According to DFT (PBEsol), cubic ordered Hf0.5Ti0.5Zn (Fm-3m, no. 225) (remark: without LO-TO splitting) has a highest zone-center phonon of 223 cm-1.
According to mTASK, trigonal YLiSe2 (P-3m1, no. 164) has a computed band gap of 2.89 eV.
At the DFT (PBEsol) level, orthorhombic Ag2CdGeS2Se2 (Fmm2, no. 42) (using the Ag2CdSnS2Se2 cell parameters) shows a lowest optical phonon at the zone centre (negative if imaginary) of 38.20 cm⁻¹.
At the vdW-DF3-opt2 level, PdGe (P213) (at 5 GPa) shows a volume of 15.3 Å³/atom. When PdGe (Pnma) at ambient pressure is measured, the volume is 15.75 Å³/atom (diffraction).